First-principles data

PET-OMat-S (machine-learned potential) predicts that TiNbRu3Ga (Amm2) (uniaxially strained by +3% along [001], zero transverse strain) (remark: without LO-TO splitting) has a highest phonon wavenumber at q = 0 (without LO–TO splitting) of 246 cm⁻¹.
DFT (r2SCAN) predicts that Zr2Ir3Cd2 (R-3m) (uniaxially strained by +2.4% along [1-100], zero transverse strain) has an average nearest-neighbour interatomic distance of 2.731 Å, a shortest Ir nearest-neighbour distance of 2.664 Å and a distance from iridium to the furthest atom in its first coordination sphere of 3.159 Å.
MACE-MPA-0 (machine-learned potential) gives KCaBiI6 (P312) (+1.6% isotropic strain within the (0001) plane) a cell volume per atom of 49.8 Å3/atom.
hybrid DFT (HSE06) predicts that Ta3WAs4 (C2) has a formation enthalpy of -0.52 eV per atom.
DFT (r2SCAN) gives Bi2O2Te (I4/mmm) (+2% uniaxial strain along [001]) a DOS near E_F (about ±0.2 eV) of 0.045 states/eV per atom, an E(ε) − E(0) of 2.224 meV atom⁻¹ and a σ_uniaxial (tensile > 0) of 1.715 GPa.
DFT (PBEsol) gives BaRaSe2 (Pmmn) ((2,2) superlattice) a Debye temperature from elastic constants of 190.0 K.
SCAN gives Au3N (Pm-3m) a conduction-band effective mass of 0.32 mₑ.
MS-B86bl predicts that BaSr4N2S2 (C2/m) has a cell volume per atom of 27.0 Å3/atom.
MS2 predicts that Al (P6/mmm) has a cell volume per atom of 17.0 Å3/atom. When Al (Fm-3m) is measured, the volume is 16.41 Å³/atom (diffraction).
DFT (r2SCAN) gives tetragonal BaPbO3 (I4/mcm) a lowest optical-branch frequency at the BZ center (negative for an imaginary mode) of -43.32 cm⁻¹.
DFT (r2SCAN) predicts that ReRuRhGe (F-43m) has a formation enthalpy of 0.36 eV per atom.
rev-vdW-DF2 predicts that rhombohedral Ni3C (+2.4% isotropic strain within the (0001) plane) has a DOS near E_F (about ±0.2 eV) of 0.646 states/eV per atom, an E(ε) − E(0) of 8.630 meV atom⁻¹ and a ⟨σ_∥⟩ (tension positive) of 5.843 GPa.
DFT (PBEsol) gives BaTi2P2 (I4/mmm) a room-temperature resistivity of 33.1 micro-ohm cm.
DFT (r2SCAN) gives SrTa2O6 (P-31m) (lattice fixed to that of BaTa2O6) a theoretical smallest direct gap of 4.860 eV. When unstrained SrTa2O6 (orthorhombic, Pnma) is measured, the band gap is 4.4 eV.
PET-OMAD-S (machine-learned potential) gives Ca3AlN3 (P4/mmm) (remark: without LO-TO splitting) a highest phonon wavenumber at q = 0 (without LO–TO splitting) of 985 cm⁻¹.
DFT (r2SCAN) predicts that MgZrZn (P4/nmm) (+3.6% isotropic strain within the (001) plane) (remark: without LO-TO splitting) has a highest phonon wavenumber at q = 0 (without LO–TO splitting) of 261 cm⁻¹.